Experiment gives unstrained InSb (F-43m) a volume of 33.85 Å³/atom (diffraction). At the PBE+D3 level, zinc-blende InSb in F-43m (+2% uniaxial strain along [110]) shows a mean atomic volume of 36.3 Å3/atom.

At the HSE03 level, CuAlC2O6 in R-3 ((0001) in-plane biaxial strain of +1.5%, no out-of-plane cell relaxation) shows a theoretical smallest valence-to-conduction band gap at the same k-point of 3.320 eV.

At the PBE+D3(BJ) level, Sn4S5Se3 in P3m1 shows an average electron effective mass of 0.33 m₀.

Measurements on unstrained TiO2 (P42/mnm) find a volume of 10.38 Å³/atom (diffraction). At the DFT-LDA level, TiO2-II in Pbcn (uniaxially strained by +1.6% along [001]) shows a mean atomic volume of 9.9 Å3/atom.

According to RPBE+SOC, intermetallic Li2AgIn in F-43m has a density of electronic states g(E) within roughly 0.2 eV on either side of the Fermi level of 0.340 states/eV per atom and an average vF of 9.849 10⁵ m/s.

According to PET-OMat-S (machine-learned potential), Al3PAs2 in I-4m2 has a G_Hill of 41.43 GPa, a VRH Young's modulus of 104.2 GPa, a single-crystal elastic constant C11 of 135.5 GPa, a single-crystal elastic constant C12 of 27.56 GPa, a single-crystal elastic constant C13 of 52.65 GPa and a single-crystal elastic constant C33 of 109.6 GPa.

According to DFT (PBEsol), ZnMn2O4 in I41/a (remark: not the ground state) has a magnetic moment of 1.14 Bohr magnetons per atom.

At the MACE-MPA-0 (machine-learned potential) level, intermetallic Be2NiCo in Fm-3m shows a ΔHf of -0.38 eV per atom.

At the PET-OMat-S (machine-learned potential) level, Mn2SeTe in R-3m (+2.4% shear, axes [11-20] and [1-100]) shows an E_strained − E_unstrained of 0.969 meV per atom and a shearing stress of 0.607 GPa.

According to DFT (PBEsol), intermetallic VSn2 in P6222 has a magnetic moment of 0.16 Bohr magnetons per atom.

According to RPBE, an ultrathin sheet of GeBi2S2Te2 (under an in-plane biaxial strain of +0.5%) (remark: doubtful: the gap is so narrow that the bands may be crossed or inverted) has a theoretical bandgap of 0.13 eV.

According to DFT (PBE), Hf2NbCN2 in P-3m1 has a theoretical bandgap of 0.00 eV.

According to DFT (PBEsol), the lithium cadmium oxide LiCdO2 in R-3m has a density of electronic states g(E) within roughly 0.2 eV on either side of the Fermi level of 1.088 states/eV per atom and an average vF of 2.016 10⁵ m/s.

In the lab, NiAs (P63/mmc) shows a volume of 14.07 Å³/atom (diffraction). According to TPSS, nickeline (NiAs) in P63/mmc has a mean atomic volume of 14.2 Å3/atom.

At the DFT (PBEsol) level, BaSrFeBiO6 in F-43m (uniaxial [110] strain of +1%, laterally clamped) (remark: not the ground state) shows an average distance from each atom to its closest neighbor of 2.089 angstrom, a min. Sr–1NN distance of 2.774 angstrom and a maximum first-shell bond length around strontium of 3.039 angstrom.

According to MACE-MPA-0 (machine-learned potential), intermetallic Fe2Pt3Ni3 in Cmmm (uniaxially strained by -3% along [010]) has an E_strained − E_unstrained of 6.964 meV per atom and a longitudinal stress in uniaxial tension (+) or compression (−) of -5.280 GPa.

At the SevenNet-l3i5+D3(BJ) (machine-learned potential) level, Na2ZnHfO4 in C2/m (+2.4% shear strain between [010] and [100]) shows a lowest zone-center optical phonon frequency (negative if imaginary) of 102.8 cm-1.

At the HSE06 hybrid DFT level, LiMn2O3 in C2/c (remark: not the ground state) shows a largest atomic spin magnetic moment of 4.079 μ_B.

At the DFT-LDA level, intermetallic Ag6ZnMg in P4/mmm (remark: doubtful: it includes the strain energy of another functional's geometry) shows a ΔHf of -0.07 eV per atom.

According to r2SCAN meta-GGA, Ge2C3 in R-3m has a density of electronic states g(E) within roughly 0.2 eV on either side of the Fermi level of 0.176 states/eV per atom.

At the rev-vdW-DF2 level, the tin zinc telluride SnZnTe2 in P-6m2 shows a mean atomic volume of 36.9 Å3/atom.

According to DFT-LDA, In2GaP3 in Cm (-1.5% biaxial strain in the (001) plane) has an average electron effective mass of 0.08 m₀.

In the lab, MnAu (CsCl type, tetragonally distorted at room temperature, P4/mmm) shows an ordered moment of 4.6 μB (for Mn, extrapolated to 0 K). According to MS2, intermetallic MnAu in Pm-3m has a density of electronic states g(E) within roughly 0.4 eV on either side of the Fermi level of 0.460 states/eV per atom and a largest atomic spin magnetic moment of 3.884 μ_B.

According to PBE+D3(BJ), ReSTe in P-6m2 (at 8 GPa) has a density of electronic states g(E) within roughly 0.2 eV on either side of the Fermi level of 0.781 states/eV per atom.